Calculated properties

| Formula | Symmetry | Case | Method | Remark | Result | experimental value |
|---|---|---|---|---|---|---|
| BNSO5F2 | #1 | - | the Bethe-Salpeter equation for an X-ray absorption spectrum (on r2SCAN's bands) | - | cross-section at the first peak of the N K edge by the Bethe-Salpeter equation 14.11 Mb | - |
| Ir5SiB2 | I4/mcm | - | DFT-PBEsol | - | formation energy -0.04 eV per atom | - |
| CaPb5 | #123 | - | DFT-r2SCAN | - | formation energy -0.25 eV per atom | - |
| VMn2Co3Ge3 | #38 | (102)-oriented surface | DFT-r2SCAN | - | surface energy 1.63 J/m² | - |
| MgS | P42/mnm | - | DFT-r2SCAN | - | bulk modulus 55 GPa | MgS (Fm-3m): bulk modulus 78.9 GPa |
| C1b MgAgAs | - | - | DFT-PBEsol | - | bulk modulus 69 GPa | - |
| Ra2AuAs | Fm-3m | - | r2SCAN+rVV10 | - | calculated band gap 0.91 eV | - |
| AuSbS2 | #14 | - | HSE06+D3 | - | mean lattice thermal conductivity with one isotope of each element at 300 K by the Boltzmann equation in HSE06 1.89 W/(m K) | - |
| Ba2Ge4Te3Se7 | #9 | - | G₀W₀@r2SCAN (with r2SCAN's spin-orbit coupling added) | - | calculated least direct gap by G0W0 with spin-orbit coupling 1.87 eV; calculated excess of the least direct gap over the band gap by G0W0 with spin-orbit coupling 0.00 eV | - |
| KOCN | #160 | - | DFT-HSE06 | - | calculated band gap 5.80 eV | - |
| Cs2NiTe2 | #55 | temperature: 600, bands: hse06, doping: 21 | Boltzmann transport with scattering in proportion to the density of states (r2SCAN's bands fitted to HSE06's, with spin-orbit coupling) | - | Seebeck coefficient with 10²¹ electrons per cm³ at 600 K, with scattering in proportion to the density of states -155 μV/K; Seebeck coefficient with 10²¹ holes per cm³ at 600 K, with scattering in proportion to the density of states 38 μV/K | - |
| ferroelectric LiNbO3 | - | - | an optimally tuned hybrid (PBE-based) | - | tuned share of exact exchange at short range 23.1 %; spread of the Wannier function that it's tuned on 1.10 Å² | - |
| CuAlSi2As4 | Pc | - | DFT-HSE06 | - | calculated least direct gap 1.43 eV | - |
| NaLiCdTe2 | #156 | - | r2SCAN+rVV10 | - | formation energy -0.92 eV per atom | - |
| cinnabar-type HgTe | - | - | r2SCAN+rVV10 | - | energy above competing phases 11 meV/atom | - |
| Al2GeSe4 | C2 | - | r2SCAN+rVV10 | - | bulk modulus 35 GPa | - |
| SrAl2O(BO3)2 | #149 | - | DFT-r2SCAN | - | magnetic moment 0.00 μB per atom | - |
| BiAsO3 | P21/c | - | r2SCAN+D4 | - | static permittivity across the layers 21.83 | - |
| LiHoS2 | Fd-3m | - | PBEsol, with HSE06's band energies | - | acoustic phonons' share of the electrons' resistance, to the nearest 5% 5 %; momentum relaxation time of electrons 17 fs; electron mobility from full matrix elements, along the best axis 66 cm²/(V s); size of the Seebeck coefficient with 10¹⁸ electrons per cm³, by that model 400 μV/K; electrons' density-of-states mass on HSE06's bands 0.70 mₑ; weighted electron mobility, the mobility times the density-of-states mass to the power 3/2 39 cm²/(V s) | - |
| Y2CS | #194 | - | DFT-HSE06 | - | calculated band gap 0.68 eV | - |
| BeGaBO4 | R3 | - | DFT-r2SCAN | - | magnetic moment 0.00 μB per atom | - |
| CdZnBr4 | I41cd | (100) surface | r2SCAN+rVV10 | - | surface energy 0.24 J/m² | - |
| chalcopyrite-type ZnGeP2 | - | - | DFT-r2SCAN | - | volume 19.9 Å³ per atom | volume 20.05 Å³/atom (diffraction) |
| SrNd3Te4 | #166 | - | DFT-r2SCAN | - | shear modulus 25 GPa; Young's modulus 64 GPa | - |
| YScSe3 | #62 | - | DFT-r2SCAN | - | shear modulus 32 GPa; Young's modulus 83 GPa | - |
| Cr4Ti5GeO18 | P1 | - | r2SCAN+U | - | volume 10.2 Å³ per atom | - |
| Gd2Be3W2O12 | #142 | - | DFT-r2SCAN | - | density 7.16 g/cm³; energy above competing phases 106 meV/atom; cohesive energy 6.53 eV/atom | - |
| NaCa3Gd4Ti3Ta4NbO28 | #1 | - | DFT-r2SCAN | - | formation energy -3.36 eV per atom | - |
| GdTiO3 | Pnma | - | Boltzmann equation in r2SCAN+U | without scattering by spins | ratio of the best direction's lattice thermal conductivity to the worst's at 300 K by the Boltzmann equation in r2SCAN+U 1.08; lattice thermal conductivity in its worst direction at 300 K by the Boltzmann equation in r2SCAN+U 6.32 W/(m K); mean lattice thermal conductivity in r2SCAN+U at 300 K 6.52 W/(m K) | - |
| Li3MgGeP3 | #9 | bands: hse06, direction: fastest, kelvin: 300, field: 100, length: 50 | ensemble Monte Carlo (on r2SCAN's valleys corrected by HSE06) | - | maximum drift velocity of electrons 0.83 10⁷ cm/s; field at which electrons reach 90% of their maximum velocity 200 kV/cm; fall of the electrons' velocity between the field of its maximum and twice that field 14 %; drift velocity of electrons at 100 kV/cm 0.54 10⁷ cm/s; mean energy of electrons at 100 kV/cm 0.053 eV; mean velocity of electrons over their first 50 nm at 100 kV/cm 0.52 10⁷ cm/s | - |
| ZnInAl2As3Se | #25 | temperature: 300 | Boltzmann equation in PET-MAD, on a structure that the potential relaxed and DFT didn't | - | mean lattice thermal conductivity at 300 K by the Boltzmann equation in a learned potential 12.01 W/(m K); lattice thermal conductivity in its best direction at 300 K by the Boltzmann equation in a learned potential 16.05 W/(m K); lattice thermal conductivity in its worst direction at 300 K by the Boltzmann equation in a learned potential 7.51 W/(m K); ratio of the best direction's lattice thermal conductivity to the worst's at 300 K by the Boltzmann equation in a learned potential 2.14; mean lattice thermal conductivity with one isotope of each element at 300 K by the Boltzmann equation in a learned potential 12.16 W/(m K); mean width of the phonons, as a share of their frequency, at 300 K by the Boltzmann equation in a learned potential 1.00 % | - |
| ScTi2B2N2 | P-6m2 | - | DFT-r2SCAN | - | shear modulus 206 GPa; Young's modulus 486 GPa | - |